Calculated properties

Formula	Symmetry	System	Functional	Calculated band gap [eV]	measured
Ga2Cd3MgCa6	I4mm	-	SOGGA	0.00	-
wurtzite cadmium(II) telluride	P63mc	-	PBEsol0	1.90	CdTe (P63mc): band gap = 1.47 eV (film, UV-Vis absorption)
Pb2AuNi	P-3m1	(10-10) biaxial strain, ε = -3.6%	HSE06	0.00	-
hcp Ag	P63/mmc	+6.75% shear strain between [0001] and [11-20]	LDA	0.00	unstrained Ag (Fm-3m): band gap = 0 eV (a metal, no gap)
Y3CuZn2	P4/mmm	-	HSE06	0.00	-
Al5Pd4Ni	P4/mmm	at the lattice parameters of NiCu4Al5	HSE06	0.00	-
MgZnO2	P4/nmm	-	r2SCAN0	5.04	MgZnO2 (alloy, P63mc): band gap = 4.5 eV (film)
AgRuMo4W2	Pmmm	-	HSE06	0.00	-
SnCuYSe2S	Cc	(100) biaxial strain, ε = +2.4%	GW (G₀W₀@r2SCAN)	1.72	-
In3Ru	P42/mnm	+2.4% [110] uniaxial strain, lateral dimensions fixed	HSE06	0.55	-
Au2PtTi	Cmcm	-	LAK	0.00	-
YZn3Cu2	Cmmm	-	EV93	0.00	-